Simulation summary

| compound | symmetry | case | experiment | functional | remark | result |
|---|---|---|---|---|---|---|
| Ni2GeO4 | Fd-3m | +0.75% biaxial strain in the (001) plane | - | CHGNet 0.3.0 (machine-learned potential) | - | volume 10.4 Å³ per atom |
| fcc Cu | - | - | C44 = 75.3 GPa (cubic, single crystal, 298 K, adiabatic), Poisson's ratio = 0.34 (fcc, 298 K), longitudinal speed of sound = 4760 m/s (298 K, annealed), transverse speed of sound = 2.27 km/s (298 K), Debye temperature = 315 K (fcc, 298 K) | PBE | - | elastic constant C44 78.13 GPa; Poisson's ratio (Hill average) 0.340; longitudinal speed of sound in a polycrystal 4.862 km/s; transverse speed of sound in a polycrystal 2.394 km/s; elastic Debye temperature 349.2 K |
| ReMoO6 | #65 | - | - | PET-OMat-S (machine-learned potential) | - | volume 15.1 Å³ per atom |
| Sr2RuSnO6 | #87 | -0.8% uniaxial strain along [001] | - | PBEsol | - | computed band gap 0.00 eV |
| CuPt-ordered In0.5Ga0.5As | - | - | - | PBE | doubtful | elastic constant C44 27.40 GPa; Poisson's ratio (Hill average) 0.264; Vickers hardness (empirical estimate) 4.496 GPa; longitudinal speed of sound in a polycrystal 4.224 km/s; transverse speed of sound in a polycrystal 2.393 km/s; elastic Debye temperature 265.1 K |
| Ti2Si3C3Sn2 | R3m | - | - | LDA | - | net magnetic moment 0.05 μB per atom |
| ordered In0.25Ga0.75Se | #156 | - | - | PBE+D4 | - | formation energy -0.51 eV per atom |
| YMo4N5 | P4/mmm | -1.5% uniaxial strain along [001] | - | PET-OMAD-S (machine-learned potential) | - | energy relative to the unstrained cell 1.911 meV/atom; uniaxial stress, positive in tension -2.242 GPa |
| wurtzite GaAs | - | - | GaAs (F-43m): volume = 22.59 Å³/atom (diffraction) | r2SCAN | - | volume 22.9 Å³ per atom |
| KH2PO3Te | #8 | +2.4% uniaxial strain along [010] | - | r2SCAN | - | mean electron effective mass 0.66 electron masses |
| BaSr2MgGe2O8 | P-3m1 | -4.5% biaxial strain in the (0001) plane | - | SevenNet-l3i5 (machine-learned potential) | - | energy relative to the unstrained cell 38.21 meV/atom; mean in-plane stress, positive in tension -10.20 GPa |
| Ta3WC4 | #12 | +1.5% biaxial strain in the (001) plane | - | PBE | - | computed band gap 0.00 eV |
| RbInSe | #63 | - | - | WC | - | formation energy -0.60 eV per atom |
| ordered Sn0.75Ge0.25O2 | #71 | +1% biaxial strain in the (100) plane | - | HSE06@PBE | - | computed smallest direct gap 2.687 eV |
| AlBN2 | #160 | - | - | PBEsol | - | lowest optical phonon at the zone centre (negative if imaginary) 300.7 cm⁻¹; mean electronic relative permittivity 4.884 |
| ordered Hf0.75Zr0.25O2 | #38 | - | - | PBEsol | - | mean electron effective mass 0.85 electron masses |
| α-quartz GeO2 | #154 | - | formation enthalpy = -555 kJ/mol, or -1.92 eV/atom (β, trigonal) | MACE-MPA-0 (machine-learned potential) | - | formation energy -1.79 eV per atom |
| CuCo2Ni | #25 | - | - | PBE | - | density of states within about 0.2 eV of the Fermi level 1.064 states/eV per atom; mean Fermi velocity 2.613 10⁵ m/s; spin polarisation near the Fermi level -70.94 %; largest spin moment on one atom 1.805 μB |
| ordered Hf0.25Zr0.25Ti0.5N | #67 | - | - | r2SCAN | - | density 8.138 g/cm³; mean distance to the nearest neighbour 2.176 Å; lattice constant a 6.245 Å; lattice constant b 8.835 Å; lattice constant c 6.235 Å |
| ordered Ta0.5Nb0.5C | #174 | - | - | PBEsol | - | formation energy -0.11 eV per atom |
| ordered Zr0.25Ti0.75Si0.5Ge0.5 | #25 | at 16 GPa | - | LDA | - | volume 13.8 Å³ per atom |
| rock-salt ZrN | - | - | volume = 11.99 Å³/atom (diffraction) | SCAN | - | volume 12.0 Å³ per atom |
| Fe | #225 | - | Fe (Im-3m): shear modulus = 80.26 GPa (298 K, 99.9% Fe); Fe (bcc, Im-3m): Young's modulus = 200 GPa (298 K); Fe (phase not stated): Poisson's ratio = 0.285 (80 K) | PET-OMat-S (machine-learned potential) | - | shear modulus (Hill average) 99.91 GPa; Young's modulus (Hill average) 229.4 GPa; elastic constant C11 168.6 GPa; elastic constant C12 78.61 GPa; elastic constant C44 169.1 GPa; Poisson's ratio (Hill average) 0.148 |
| In2AlAs2Sb | #44 | - | - | AM05 | - | volume 29.0 Å³ per atom |
| CdZn2O3 | I-4m2 | +1.5% biaxial strain in the (001) plane, other dimensions held | - | PBEsol | without LO-TO splitting | highest zone-center phonon frequency 488 cm⁻¹ |
| Mo3Sb2 | #166 | at 6 GPa | - | revTPSS | - | density of states within about 0.2 eV of the Fermi level 0.753 states/eV per atom |
| BO2N | - | nanosheet, +1% uniaxial strain in its plane, at right angles to a shortest lattice vector, other dimensions held | - | PBEsol | - | mean distance to the nearest neighbour 1.433 Å; height between the outermost atoms 2.617 Å; shortest distance from O to its first shell of neighbours 1.369 Å; longest distance from O to its first shell of neighbours 1.498 Å |
| Ag2Al3 | #164 | -1.5% uniaxial strain along [0001] | - | r2SCAN | - | mean transverse strain 0.333 % |
| C16 Zr2Ni | #140 | - | volume = 18.32 Å³/atom (diffraction) | r2SCAN | - | volume 18.3 Å³ per atom |
| GeSc2Se2Te2 | #25 | - | - | PET-OMAD-S (machine-learned potential) | - | formation energy -0.99 eV per atom |
| double perovskite Ba2NiWO6 | - | - | - | r2SCAN | doubtful | hole mass (harmonic mean over directions) 0.728 m_e |
| ordered W0.5Mo0.5Se2 | #164 | - | - | PET-MAD-S 1.6+D3(BJ) (machine-learned potential) | - | volume 20.8 Å³ per atom |